Relaxed structures from a DFT study of interstitial Fe in AlSb (F-43m)

They can include metastable forms and reference structures, such as a clean host or a free molecule. Learned potentials proposed many of the starting structures, and made any amorphous part.

A periodic cell (Al27FeSb27, charge -2, atomic moments summing to 1.9 μB), relaxed in r2SCAN+rVV10 with forces of up to 0.20 eV/Å left:
55
Lattice="9.2372 0 -9.2372 0 9.2372 -9.2372 9.2372 9.2372 0" pbc="T T T"
Sb 10.83 10.763 -16.955
Sb 13.97 13.778 -17.031
Sb 16.983 16.895 -16.984
Al 15.459 18.458 -15.458
Al 9.283 12.299 -15.423
Al 12.504 15.274 -15.392
Al 14.421 13.207 -14.439
Sb 17.027 13.735 -14.002
Sb 10.788 7.649 -13.893
Sb 13.887 10.639 -13.881
Sb 7.749 10.749 -13.884
Sb 13.885 17.05 -13.879
Sb 10.71 13.857 -13.8
Fe 13.086 14.58 -13.092
Al 15.391 15.24 -12.52
Al 12.412 12.241 -12.405
Al 9.252 9.174 -12.311
Al 6.191 12.283 -12.337
Sb 7.642 7.604 -10.873
Sb 10.798 4.588 -10.805
Sb 13.889 7.655 -10.796
Sb 4.677 10.74 -10.774
Sb 10.803 10.749 -10.809
Sb 16.962 10.757 -10.83
Sb 7.747 13.81 -10.796
Sb 10.809 16.925 -10.804
Sb 13.807 13.845 -10.706
Al 9.274 6.187 -9.282
Al 0.035 9.233 -9.266
Al 12.311 9.18 -9.258
Al 3.132 12.303 -9.273
Al 15.431 12.294 -9.282
Al 6.206 15.344 -9.292
Al 3.094 6.173 -9.197
Al 6.321 9.255 -9.225
Al 9.226 12.187 -9.222
Sb 13.887 10.746 -7.751
Sb 10.803 13.81 -7.75
Sb 7.742 4.607 -7.74
Sb 10.857 7.618 -7.655
Sb 4.684 7.711 -7.733
Sb 7.608 10.899 -7.594
Al 9.232 9.257 -6.308
Al 6.187 6.136 -6.186
Al 3.105 9.179 -6.184
Al 12.341 12.279 -6.193
Al 9.285 15.334 -6.21
Sb 4.652 4.58 -4.652
Sb 7.736 7.707 -4.682
Sb 10.791 10.733 -4.668
Al 3.106 0.037 -3.091
Al 3.107 6.121 -3.111
Al 9.194 6.176 -3.083
Al 6.19 9.176 -3.108
Al 9.277 12.294 -3.139

A periodic cell (Al27FeSb27, charge -2), relaxed in r2SCAN+rVV10:
55
Lattice="9.2372 0 -9.2372 0 9.2372 -9.2372 9.2372 9.2372 0" pbc="T T T"
Sb 10.831 10.737 -16.974
Sb 13.922 13.816 -17.018
Sb 16.994 16.872 -16.995
Al 15.452 18.396 -15.453
Al 9.265 12.246 -15.44
Al 12.414 15.299 -15.395
Al 14.409 13.275 -14.424
Sb 17.018 13.772 -13.962
Sb 10.801 7.661 -13.896
Sb 7.727 10.713 -13.893
Sb 10.711 13.845 -13.916
Sb 13.888 16.979 -13.877
Sb 13.834 10.713 -13.831
Fe 13.078 14.61 -13.082
Al 15.403 15.266 -12.44
Al 9.269 9.193 -12.312
Al 6.197 12.275 -12.344
Al 12.351 12.336 -12.347
Sb 7.67 7.633 -10.854
Sb 10.797 4.588 -10.803
Sb 13.891 7.664 -10.807
Sb 4.68 10.74 -10.777
Sb 16.978 10.731 -10.834
Sb 10.79 10.788 -10.793
Sb 7.759 13.81 -10.813
Sb 10.837 16.898 -10.829
Sb 13.923 13.845 -10.714
Al 9.261 6.171 -9.27
Al 12.311 9.197 -9.272
Al 15.442 12.24 -9.27
Al 3.129 12.299 -9.273
Al 6.2 15.339 -9.3
Al 9.29 18.437 -9.286
Al 3.138 6.15 -9.232
Al 6.321 9.263 -9.212
Al 9.2 12.198 -9.195
Sb 10.823 13.809 -7.761
Sb 7.734 4.573 -7.739
Sb 10.836 7.646 -7.681
Sb 4.691 7.704 -7.728
Sb 13.892 10.713 -7.729
Sb 7.573 10.918 -7.563
Al 9.215 9.266 -6.307
Al 6.193 6.121 -6.189
Al 3.129 9.199 -6.175
Al 12.348 12.272 -6.194
Al 9.299 15.332 -6.207
Sb 4.652 4.577 -4.65
Sb 7.736 7.698 -4.683
Sb 10.793 10.73 -4.671
Al 3.124 0.024 -3.108
Al 3.107 6.121 -3.111
Al 9.237 6.149 -3.124
Al 6.178 9.196 -3.131
Al 9.276 12.291 -3.135

A periodic cell (Al27FeSb27, charge -2, atomic moments summing to 2.8 μB), relaxed in r2SCAN+rVV10 with forces of up to 0.30 eV/Å left:
55
Lattice="9.2372 0 -9.2372 0 9.2372 -9.2372 9.2372 9.2372 0" pbc="T T T"
Sb 10.824 10.761 -16.98
Sb 13.967 13.773 -17.037
Sb 16.992 16.911 -16.994
Al 12.444 15.255 -15.454
Al 15.484 18.453 -15.483
Al 14.431 13.228 -14.449
Sb 17.034 13.726 -14.011
Sb 10.797 7.659 -13.897
Sb 7.73 10.738 -13.875
Sb 13.854 10.685 -13.85
Sb 10.677 13.837 -13.863
Sb 13.893 17.005 -13.89
Fe 13.042 14.645 -13.045
Al 15.456 15.22 -12.473
Al 12.355 12.255 -12.354
Al 3.114 9.247 -12.336
Al 9.258 9.18 -12.321
Al 6.193 12.278 -12.33
Sb 7.67 7.624 -10.859
Sb 10.806 4.589 -10.812
Sb 13.892 7.66 -10.802
Sb 4.678 10.73 -10.784
Sb 10.78 10.741 -10.783
Sb 16.976 10.761 -10.823
Sb 7.752 13.817 -10.801
Sb 10.836 16.915 -10.828
Sb 13.868 13.83 -10.678
Al 9.28 6.175 -9.286
Al 12.321 9.187 -9.262
Al 3.127 12.288 -9.287
Al 6.218 15.356 -9.291
Al 9.282 18.449 -9.285
Al 6.236 3.009 -9.226
Al 3.101 6.176 -9.208
Al 6.319 9.255 -9.22
Al 9.211 12.199 -9.204
Sb 10.813 13.819 -7.755
Sb 7.735 4.637 -7.731
Sb 10.841 7.646 -7.681
Sb 4.681 7.714 -7.727
Sb 13.882 10.735 -7.733
Sb 7.592 10.903 -7.581
Al 9.224 9.263 -6.301
Al 9.229 3.009 -6.232
Al 6.181 6.145 -6.174
Al 3.101 9.2 -6.191
Al 12.336 12.276 -6.191
Al 9.289 15.349 -6.222
Sb 7.732 7.712 -4.669
Sb 10.801 10.726 -4.666
Sb 4.65 4.576 -4.648
Al 3.109 6.12 -3.113
Al 9.207 6.177 -3.085
Al 6.191 9.197 -3.1
Al 9.286 12.284 -3.134

A periodic cell (Al27FeSb27, charge -4), relaxed in r2SCAN+rVV10 with forces of up to 0.14 eV/Å left:
55
Lattice="9.2372 0 -9.2372 0 9.2372 -9.2372 9.2372 9.2372 0" pbc="T T T"
Sb 13.98 13.778 -17.073
Sb 16.969 16.903 -16.969
Sb 10.814 10.78 -16.935
Al 9.301 12.336 -15.356
Al 12.527 15.204 -15.363
Al 15.389 18.379 -15.393
Al 14.455 13.218 -14.473
Sb 17.074 13.725 -14.025
Sb 10.788 7.68 -13.888
Sb 7.719 10.734 -13.9
Sb 13.882 10.655 -13.871
Sb 10.705 13.942 -13.822
Sb 13.844 16.999 -13.818
Fe 13.192 14.521 -13.184
Al 12.462 12.377 -12.451
Al 15.383 15.168 -12.547
Al 3.101 9.231 -12.329
Al 9.251 9.212 -12.294
Al 6.182 12.261 -12.333
Sb 7.641 7.574 -10.919
Sb 10.849 10.823 -10.852
Sb 10.794 4.587 -10.797
Sb 13.886 7.685 -10.789
Sb 4.649 10.72 -10.776
Sb 16.942 10.775 -10.813
Sb 7.731 13.814 -10.796
Sb 10.792 16.904 -10.793
Sb 13.842 13.941 -10.701
Al 9.255 6.193 -9.261
Al 6.314 9.217 -9.259
Al 12.29 9.215 -9.254
Al 3.134 12.291 -9.267
Al 15.36 12.327 -9.302
Al 6.202 15.353 -9.301
Al 9.262 18.464 -9.261
Al 3.099 6.156 -9.191
Al 9.236 12.191 -9.235
Sb 7.731 4.574 -7.732
Sb 4.667 7.719 -7.73
Sb 13.896 10.732 -7.721
Sb 10.802 13.815 -7.737
Sb 10.898 7.589 -7.644
Sb 7.635 10.843 -7.63
Al 9.256 9.223 -6.303
Al 6.19 6.137 -6.196
Al 3.123 9.205 -6.176
Al 12.335 12.263 -6.183
Al 9.297 15.346 -6.205
Sb 7.725 7.713 -4.669
Sb 4.644 4.585 -4.644
Sb 10.79 10.717 -4.643
Al 3.102 6.138 -3.101
Al 9.179 6.16 -3.091
Al 6.181 9.198 -3.12
Al 9.271 12.286 -3.138

A periodic cell (Al27FeSb27, charge -1, atomic moments summing to 2.6 μB), relaxed in r2SCAN+rVV10 with forces of up to 0.33 eV/Å left:
55
Lattice="9.2372 0 -9.2372 0 9.2372 -9.2372 9.2372 9.2372 0" pbc="T T T"
Sb 10.826 10.752 -16.964
Sb 13.962 13.771 -17.043
Sb 16.982 16.888 -16.984
Al 9.25 12.261 -15.453
Al 12.453 15.272 -15.463
Al 15.469 18.455 -15.465
Al 14.452 13.22 -14.47
Sb 17.041 13.722 -14.007
Sb 10.799 7.649 -13.893
Sb 7.739 10.736 -13.871
Sb 13.859 10.683 -13.86
Sb 10.688 13.855 -13.852
Sb 13.881 17.017 -13.877
Fe 13.069 14.631 -13.068
Al 15.47 15.237 -12.481
Al 12.364 12.248 -12.361
Al 9.267 9.173 -12.319
Al 6.189 12.288 -12.336
Sb 7.672 7.625 -10.851
Sb 10.802 4.583 -10.812
Sb 13.889 7.654 -10.807
Sb 4.684 10.735 -10.777
Sb 10.78 10.749 -10.783
Sb 16.967 10.747 -10.829
Sb 7.755 13.81 -10.799
Sb 10.811 16.928 -10.803
Sb 13.86 13.847 -10.688
Al 9.281 6.168 -9.288
Al 12.321 9.181 -9.271
Al 3.121 12.285 -9.285
Al 6.21 15.351 -9.299
Al 9.267 18.462 -9.265
Al 3.096 6.182 -9.202
Al 6.318 9.261 -9.215
Al 9.208 12.194 -9.201
Al 15.46 12.257 -9.248
Sb 10.811 13.81 -7.756
Sb 7.739 4.615 -7.736
Sb 10.834 7.642 -7.686
Sb 4.685 7.714 -7.728
Sb 13.876 10.733 -7.739
Sb 7.59 10.905 -7.578
Al 9.221 9.263 -6.304
Al 6.183 6.139 -6.18
Al 3.106 9.19 -6.182
Al 12.343 12.285 -6.188
Al 9.296 15.342 -6.216
Sb 4.655 4.581 -4.653
Sb 7.733 7.71 -4.679
Sb 10.796 10.727 -4.676
Al 3.102 0.038 -3.087
Al 3.111 6.115 -3.114
Al 9.202 6.184 -3.081
Al 6.184 9.19 -3.11
Al 9.286 12.276 -3.131

A periodic cell (Al64FeSb64, charge -2, atomic moments summing to 1.9 μB), relaxed in r2SCAN+rVV10:
129
Lattice="-12.3163 0 12.3163 0 12.3163 12.3163 -12.3163 12.3163 0" pbc="T T T"
Al -9.269 9.27 0.068
Al -3.083 0.014 3.081
Sb -4.617 4.631 4.613
Sb -7.704 7.71 4.615
Sb -10.787 10.792 4.62
Sb -13.855 13.871 4.622
Al -6.129 0.008 6.128
Al -9.229 15.353 6.141
Al -3.072 3.1 6.167
Al -6.158 6.171 6.156
Al -9.246 9.249 6.161
Al -12.332 12.317 6.175
Sb -7.696 4.627 7.696
Sb -10.788 7.698 7.691
Sb -4.618 7.711 7.701
Sb -13.877 10.772 7.694
Sb -7.703 10.791 7.7
Sb -16.922 13.86 7.693
Sb -10.793 13.858 7.7
Sb -13.839 16.949 7.705
Al -12.33 3.105 9.225
Al -9.24 6.169 9.24
Al -3.077 6.167 9.243
Al -12.332 9.236 9.235
Al -6.165 9.249 9.245
Al -9.249 12.324 9.245
Al -18.469 15.397 9.237
Al -6.144 15.352 9.227
Al -9.255 0.065 9.258
Al -0.069 9.273 9.27
Al -15.437 12.278 9.259
Al -12.311 15.405 9.266
Sb -17.026 10.721 10.735
Sb -10.784 4.633 10.783
Sb -13.873 7.698 10.775
Sb -7.696 7.701 10.789
Sb -10.785 10.77 10.779
Sb -4.624 10.794 10.784
Sb -13.87 13.836 10.767
Sb -20.014 13.882 10.8
Sb -7.706 13.858 10.789
Sb -16.925 16.933 10.782
Sb -10.76 16.98 10.756
Sb -13.879 20.022 10.809
Al -12.316 0.02 12.315
Al -15.404 3.101 12.312
Al -9.226 3.107 12.332
Al -12.321 6.185 12.319
Al -9.242 9.24 12.331
Al -3.097 9.241 12.336
Al -15.424 9.263 12.289
Al -18.463 12.316 12.309
Al -12.325 12.315 12.322
Al -6.178 12.319 12.33
Al -15.388 15.379 12.326
Al -9.271 15.405 12.306
Al -18.467 18.475 12.331
Al -12.323 18.461 12.319
Sb -16.944 7.706 13.841
Sb -7.707 16.946 13.835
Sb -13.86 4.636 13.857
Sb -10.78 7.7 13.872
Sb -20.018 10.811 13.874
Sb -13.856 10.762 13.854
Sb -7.697 10.774 13.875
Sb -10.768 13.836 13.867
Sb -23.094 13.875 13.861
Sb -16.947 13.86 13.863
Sb -4.623 13.871 13.853
Sb -19.979 16.912 13.871
Sb -13.864 16.936 13.863
Sb -16.899 19.985 13.871
Sb -10.809 20.019 13.875
Sb -13.856 23.11 13.856
Al -12.314 3.101 15.402
Al -15.397 6.184 15.395
Al -18.476 9.25 15.39
Al -12.293 9.264 15.424
Al -21.547 12.342 15.411
Al -15.385 12.326 15.382
Al -9.26 12.28 15.436
Al -12.326 15.379 15.386
Al -6.169 15.415 15.385
Al -21.529 18.467 15.373
Al -9.243 18.48 15.39
Al -18.456 21.53 15.372
Al -12.337 21.554 15.41
Al -18.358 15.475 15.47
Al -15.473 18.352 15.471
Sb -13.845 7.707 16.943
Sb -16.933 10.789 16.931
Sb -19.981 13.873 16.903
Sb -13.864 13.861 16.944
Sb -7.693 13.86 16.92
Sb -23.066 16.938 16.936
Sb -10.778 16.928 16.923
Sb -19.956 19.961 16.851
Sb -13.871 19.981 16.897
Sb -16.922 23.076 16.921
Sb -10.74 10.726 17.026
Sb -17.13 17.125 17.129
Al -15.471 15.474 18.356
Al -15.392 9.252 18.476
Al -18.476 12.334 18.475
Al -12.312 12.319 18.464
Al -9.235 15.394 18.47
Al -24.609 18.474 18.469
Al -12.33 18.47 18.463
Al -21.404 21.456 18.51
Al -15.374 21.527 18.452
Al -19.44 19.393 19.436
Sb -16.853 19.955 19.949
Sb -13.876 10.813 20.019
Sb -16.904 13.873 19.979
Sb -10.797 13.879 20.015
Sb -19.962 16.809 19.959
Sb -13.87 16.909 19.978
Sb -20.022 23.244 20.024
Sb -23.197 20.029 20.089
Fe -20.802 20.764 20.798
Al -21.453 18.418 21.448
Al -18.512 21.447 21.398
Al -15.412 12.345 21.548
Al -15.374 18.464 21.525
Sb -13.861 13.876 23.093
Sb -16.938 16.937 23.063
Sb -23.094 23.108 23.095
Sb -20.092 20.025 23.193
Al -18.471 18.472 24.606

A periodic cell (Al27FeSb27, charge -2, net moment 2 μB), relaxed in HSE06 with forces of up to 0.23 eV/Å left:
55
Lattice="9.2372 0 -9.2372 0 9.2372 -9.2372 9.2372 9.2372 0" pbc="T T T"
Sb 10.831 10.762 -16.961
Sb 13.976 13.78 -17.037
Sb 16.983 16.894 -16.982
Al 15.459 18.461 -15.458
Al 9.284 12.297 -15.423
Al 12.504 15.271 -15.399
Al 14.441 13.193 -14.458
Sb 17.033 13.738 -14.006
Sb 10.79 7.656 -13.891
Sb 13.89 10.635 -13.881
Sb 7.749 10.75 -13.88
Sb 13.884 17.055 -13.881
Sb 10.705 13.86 -13.8
Fe 13.09 14.58 -13.095
Al 15.397 15.24 -12.521
Al 12.413 12.236 -12.407
Al 9.249 9.171 -12.305
Al 6.191 12.282 -12.331
Sb 7.635 7.604 -10.872
Sb 10.794 4.588 -10.799
Sb 13.886 7.658 -10.797
Sb 4.685 10.733 -10.764
Sb 10.808 10.751 -10.815
Sb 16.967 10.759 -10.832
Sb 7.749 13.8 -10.781
Sb 10.817 16.92 -10.81
Sb 13.81 13.846 -10.7
Al 9.271 6.193 -9.28
Al 12.304 9.178 -9.256
Al 3.139 12.304 -9.275
Al 15.432 12.291 -9.28
Al 6.204 15.346 -9.294
Al 9.275 18.464 -9.271
Al 3.089 6.164 -9.187
Al 6.342 9.264 -9.215
Al 9.217 12.159 -9.213
Sb 7.743 4.607 -7.74
Sb 4.688 7.718 -7.743
Sb 13.883 10.746 -7.749
Sb 10.787 13.8 -7.749
Sb 10.858 7.617 -7.65
Sb 7.58 10.923 -7.568
Al 9.221 9.265 -6.33
Al 6.19 6.146 -6.19
Al 3.109 9.179 -6.186
Al 12.336 12.281 -6.191
Al 9.287 15.335 -6.205
Sb 4.656 4.584 -4.655
Sb 7.744 7.715 -4.685
Sb 10.778 10.73 -4.679
Al 3.106 0.047 -3.096
Al 3.105 6.118 -3.11
Al 9.185 6.17 -3.079
Al 6.191 9.174 -3.108
Al 9.278 12.298 -3.145

A periodic cell (Al27FeSb27, charge -4), relaxed in HSE06 with forces of up to 0.21 eV/Å left:
55
Lattice="9.2372 0 -9.2372 0 9.2372 -9.2372 9.2372 9.2372 0" pbc="T T T"
Sb 13.998 13.775 -17.082
Sb 16.963 16.902 -16.961
Sb 10.814 10.782 -16.938
Al 9.31 12.349 -15.351
Al 12.535 15.188 -15.362
Al 15.382 18.386 -15.386
Al 14.462 13.207 -14.478
Sb 17.086 13.724 -14.035
Sb 10.792 7.684 -13.886
Sb 13.892 10.639 -13.878
Sb 7.728 10.736 -13.895
Sb 10.704 13.957 -13.797
Sb 13.831 16.997 -13.812
Fe 13.204 14.502 -13.198
Al 15.379 15.157 -12.556
Al 12.476 12.373 -12.467
Al 9.251 9.204 -12.285
Al 6.181 12.261 -12.33
Sb 7.629 7.567 -10.917
Sb 10.859 10.823 -10.863
Sb 10.789 4.586 -10.79
Sb 13.879 7.686 -10.793
Sb 4.663 10.718 -10.761
Sb 16.945 10.777 -10.814
Sb 7.731 13.799 -10.782
Sb 10.796 16.907 -10.798
Sb 13.818 13.952 -10.701
Al 9.257 6.199 -9.262
Al 12.281 9.209 -9.253
Al 3.14 12.296 -9.266
Al 15.356 12.337 -9.311
Al 6.201 15.354 -9.309
Al 9.261 18.461 -9.259
Al 3.087 6.16 -9.174
Al 6.34 9.226 -9.247
Al 9.233 12.162 -9.232
Sb 7.733 4.578 -7.736
Sb 4.678 7.726 -7.736
Sb 13.891 10.735 -7.728
Sb 10.788 13.8 -7.737
Sb 10.901 7.58 -7.634
Sb 7.609 10.875 -7.606
Al 9.244 9.23 -6.331
Al 6.195 6.143 -6.198
Al 3.124 9.201 -6.18
Al 12.331 12.263 -6.182
Al 9.305 15.346 -6.203
Sb 7.731 7.723 -4.676
Sb 10.772 10.715 -4.66
Sb 4.648 4.588 -4.648
Al 3.097 0.015 -3.092
Al 3.097 6.132 -3.099
Al 9.161 6.165 -3.079
Al 6.184 9.191 -3.118
Al 9.274 12.291 -3.143

A periodic cell (Al27FeSb27, charge -4), relaxed in HSE06 with forces of up to 0.23 eV/Å left:
55
Lattice="9.2372 0 -9.2372 0 9.2372 -9.2372 9.2372 9.2372 0" pbc="T T T"
Sb 13.975 13.776 -17.061
Sb 10.82 10.788 -16.953
Sb 16.975 16.915 -16.975
Al 9.262 12.3 -15.412
Al 12.491 15.209 -15.367
Al 15.444 18.429 -15.444
Al 14.444 13.232 -14.458
Sb 17.059 13.734 -14.006
Sb 10.791 7.679 -13.89
Sb 7.73 10.744 -13.891
Sb 13.892 10.654 -13.879
Sb 13.887 17.031 -13.878
Sb 10.667 13.893 -13.841
Fe 13.137 14.584 -13.136
Al 15.374 15.183 -12.512
Al 12.454 12.364 -12.448
Al 9.246 9.202 -12.293
Al 6.186 12.253 -12.329
Al 12.344 18.454 -12.338
Sb 7.641 7.587 -10.902
Sb 10.85 10.8 -10.853
Sb 10.792 4.591 -10.795
Sb 13.885 7.678 -10.792
Sb 4.665 10.712 -10.777
Sb 16.955 10.784 -10.817
Sb 7.737 13.797 -10.782
Sb 10.808 16.917 -10.803
Sb 13.851 13.893 -10.665
Al 9.258 6.195 -9.267
Al 3.137 12.29 -9.282
Al 15.415 12.295 -9.263
Al 6.205 15.352 -9.293
Al 9.261 18.47 -9.26
Al 3.083 6.158 -9.185
Al 6.343 9.232 -9.244
Al 12.29 9.205 -9.25
Al 9.23 12.15 -9.228
Sb 7.732 4.612 -7.735
Sb 10.886 7.6 -7.651
Sb 4.679 7.718 -7.735
Sb 13.892 10.742 -7.732
Sb 10.788 13.797 -7.74
Sb 7.6 10.884 -7.593
Al 9.243 9.235 -6.333
Al 6.19 6.137 -6.188
Al 3.114 9.199 -6.187
Al 12.33 12.254 -6.184
Al 9.289 15.345 -6.204
Sb 7.736 7.715 -4.674
Sb 10.787 10.71 -4.659
Sb 4.645 4.579 -4.644
Al 3.097 6.12 -3.101
Al 9.182 6.159 -3.074
Al 6.192 9.19 -3.108
Al 9.283 12.285 -3.14

A periodic cell (Al27FeSb27, net moment 2 μB), relaxed in DD-RSH-CAM:
55
Lattice="9.2372 0 -9.2372 0 9.2372 -9.2372 9.2372 9.2372 0" pbc="T T T"
Sb 13.872 13.861 -16.971
Sb 10.778 10.777 -16.938
Sb 16.941 16.934 -16.942
Al 9.251 12.314 -15.398
Sb 10.783 7.708 -13.86
Sb 7.707 10.785 -13.863
Sb 13.849 10.795 -13.853
Sb 16.971 13.859 -13.873
Sb 13.861 16.993 -13.862
Sb 10.795 13.847 -13.84
Fe 13.824 13.867 -13.813
Al 6.173 6.174 -12.34
Al 9.216 9.216 -12.329
Al 9.248 15.398 -12.315
Al 12.228 12.206 -12.232
Sb 10.778 4.618 -10.778
Sb 7.692 7.689 -10.772
Sb 13.858 7.71 -10.785
Sb 4.62 10.778 -10.775
Sb 16.937 10.778 -10.779
Sb 13.837 13.848 -10.795
Sb 7.709 13.861 -10.789
Sb 10.774 16.942 -10.773
Sb 10.705 10.709 -10.704
Al 15.397 12.316 -9.252
Al 9.237 6.145 -9.237
Al 6.155 9.232 -9.238
Al 12.328 9.216 -9.214
Al 9.221 12.318 -9.218
Al 12.315 15.398 -9.246
Sb 7.697 4.616 -7.697
Sb 4.62 7.698 -7.7
Sb 10.77 7.689 -7.691
Sb 7.705 10.763 -7.702
Sb 13.863 10.786 -7.707
Sb 10.789 13.862 -7.706
Al 6.175 0.015 -6.176
Al 0.022 6.163 -6.173
Al 6.159 6.158 -6.157
Al 12.341 6.169 -6.172
Al 3.081 9.24 -6.164
Al 9.24 9.233 -6.157
Al 6.164 12.314 -6.169
Al 12.318 12.314 -6.159
Sb 4.619 4.621 -4.62
Sb 7.701 7.697 -4.619
Sb 10.776 10.778 -4.619
Al 3.07 0.01 -3.069
Al 0.006 3.071 -3.077
Al 6.16 3.078 -3.081
Al 3.08 6.159 -3.081
Al 6.163 9.241 -3.083
Al -0.001 0 0
Al 3.077 3.072 -0.006
Al 6.173 6.165 -0.025

A periodic cell (Al27FeSb27, charge -4), relaxed in DD-RSH-CAM with forces of up to 0.20 eV/Å left:
55
Lattice="9.2372 0 -9.2372 0 9.2372 -9.2372 9.2372 9.2372 0" pbc="T T T"
Sb 13.942 13.814 -17.054
Sb 10.827 10.768 -16.996
Sb 16.988 16.903 -16.986
Al 9.252 12.257 -15.458
Al 15.47 18.416 -15.471
Al 12.424 15.252 -15.411
Al 14.491 13.217 -14.495
Sb 17.063 13.769 -13.977
Sb 10.807 7.683 -13.89
Sb 7.721 10.742 -13.893
Sb 13.865 10.694 -13.856
Sb 10.692 13.844 -13.874
Sb 13.899 17.013 -13.912
Fe 13.086 14.653 -13.068
Al 15.394 15.204 -12.466
Al 12.383 12.329 -12.382
Al 12.356 18.436 -12.352
Al 9.244 9.194 -12.312
Al 6.186 12.248 -12.329
Sb 7.635 7.63 -10.881
Sb 10.798 4.614 -10.796
Sb 13.891 7.685 -10.804
Sb 4.661 10.713 -10.785
Sb 10.806 10.777 -10.813
Sb 16.993 10.774 -10.821
Sb 7.733 13.801 -10.79
Sb 10.849 16.865 -10.842
Sb 13.875 13.825 -10.674
Al 9.255 6.201 -9.276
Al 12.309 9.203 -9.252
Al 3.132 12.292 -9.295
Al 6.211 15.358 -9.303
Al 9.291 18.411 -9.298
Al 6.228 3.016 -9.241
Al 3.105 6.125 -9.19
Al 6.324 9.255 -9.217
Al 9.204 12.174 -9.2
Sb 7.736 4.631 -7.729
Sb 4.675 7.708 -7.727
Sb 10.843 7.658 -7.663
Sb 13.894 10.74 -7.721
Sb 10.8 13.8 -7.733
Sb 7.561 10.923 -7.563
Al 9.209 9.267 -6.31
Al 6.19 6.133 -6.178
Al 3.111 9.208 -6.197
Al 12.333 12.249 -6.179
Al 9.306 15.353 -6.208
Sb 7.73 7.713 -4.661
Sb 10.792 10.713 -4.653
Sb 4.649 4.578 -4.642
Al 3.105 6.121 -3.102
Al 9.19 6.128 -3.095
Al 6.201 9.205 -3.101
Al 9.299 12.289 -3.131

A periodic cell (Al27FeSb27, charge -4, net moment 2 μB), relaxed in DD-RSH-CAM with forces of up to 0.11 eV/Å left:
55
Lattice="9.2372 0 -9.2372 0 9.2372 -9.2372 9.2372 9.2372 0" pbc="T T T"
Sb 13.979 13.8 -17.07
Sb 10.829 10.777 -16.994
Sb 16.995 16.906 -16.993
Al 12.399 15.225 -15.482
Al 15.492 18.441 -15.489
Al 14.484 13.223 -14.491
Sb 17.076 13.752 -14.008
Sb 10.808 7.684 -13.892
Sb 7.713 10.734 -13.878
Sb 10.606 13.848 -13.892
Sb 13.907 17.041 -13.916
Sb 13.857 10.693 -13.845
Fe 13.062 14.7 -13.061
Al 12.37 12.323 -12.371
Al 15.475 15.182 -12.438
Al 9.251 9.195 -12.312
Al 6.183 12.247 -12.319
Al 12.35 18.441 -12.349
Sb 7.664 7.633 -10.867
Sb 10.802 4.606 -10.8
Sb 13.889 7.681 -10.806
Sb 4.658 10.704 -10.78
Sb 10.802 10.769 -10.808
Sb 16.989 10.777 -10.821
Sb 7.736 13.8 -10.791
Sb 10.848 16.862 -10.845
Sb 13.89 13.831 -10.602
Al 9.262 6.184 -9.276
Al 12.311 9.204 -9.259
Al 3.141 12.295 -9.294
Al 6.217 15.359 -9.314
Al 9.298 18.423 -9.302
Al 6.246 2.997 -9.205
Al 3.1 6.141 -9.176
Al 6.327 9.249 -9.217
Al 9.206 12.173 -9.2
Sb 7.728 4.644 -7.725
Sb 4.673 7.716 -7.723
Sb 10.84 7.66 -7.688
Sb 13.887 10.732 -7.717
Sb 10.804 13.802 -7.739
Sb 7.568 10.915 -7.564
Al 9.214 9.26 -6.31
Al 9.21 2.997 -6.238
Al 6.187 6.145 -6.174
Al 3.111 9.213 -6.194
Al 12.323 12.246 -6.178
Al 9.313 15.354 -6.216
Sb 7.726 7.719 -4.656
Sb 4.648 4.573 -4.644
Sb 10.79 10.709 -4.649
Al 3.103 6.118 -3.107
Al 9.172 6.138 -3.09
Al 6.196 9.206 -3.101
Al 9.298 12.291 -3.137

A periodic cell (Al27FeSb27, charge -3, net moment 1 μB), relaxed in DD-RSH-CAM with forces of up to 0.12 eV/Å left:
55
Lattice="9.2372 0 -9.2372 0 9.2372 -9.2372 9.2372 9.2372 0" pbc="T T T"
Sb 13.984 13.784 -17.067
Sb 10.823 10.771 -16.978
Sb 16.994 16.895 -16.998
Al 12.406 15.227 -15.494
Al 15.484 18.436 -15.484
Al 14.479 13.233 -14.49
Sb 17.07 13.735 -14.014
Sb 10.805 7.673 -13.898
Sb 7.72 10.724 -13.881
Sb 13.862 10.701 -13.855
Sb 10.612 13.861 -13.879
Sb 13.919 17.043 -13.911
Fe 13.074 14.71 -13.075
Al 12.376 12.323 -12.379
Al 15.504 15.195 -12.43
Al 12.362 18.444 -12.355
Al 9.265 9.189 -12.311
Al 6.182 12.256 -12.326
Sb 7.672 7.633 -10.851
Sb 10.805 4.581 -10.805
Sb 13.892 7.676 -10.809
Sb 4.663 10.706 -10.784
Sb 10.801 10.779 -10.805
Sb 16.977 10.768 -10.822
Sb 7.734 13.795 -10.784
Sb 10.837 16.876 -10.833
Sb 13.882 13.854 -10.616
Al 9.274 6.168 -9.282
Al 12.31 9.195 -9.269
Al 3.145 12.285 -9.285
Al 6.207 15.354 -9.31
Al 9.291 18.436 -9.293
Al 6.218 3.012 -9.227
Al 3.095 6.145 -9.172
Al 6.324 9.262 -9.214
Al 9.203 12.171 -9.196
Sb 7.727 4.624 -7.728
Sb 10.835 7.648 -7.684
Sb 4.673 7.724 -7.726
Sb 13.884 10.723 -7.723
Sb 10.794 13.797 -7.734
Sb 7.566 10.918 -7.556
Al 9.217 9.267 -6.309
Al 9.225 3.013 -6.215
Al 6.178 6.149 -6.173
Al 3.114 9.216 -6.183
Al 12.331 12.255 -6.18
Al 9.301 15.347 -6.21
Sb 7.729 7.723 -4.665
Sb 10.797 10.706 -4.654
Sb 4.646 4.573 -4.645
Al 3.105 6.121 -3.109
Al 9.17 6.146 -3.084
Al 6.183 9.211 -3.113
Al 9.29 12.278 -3.143
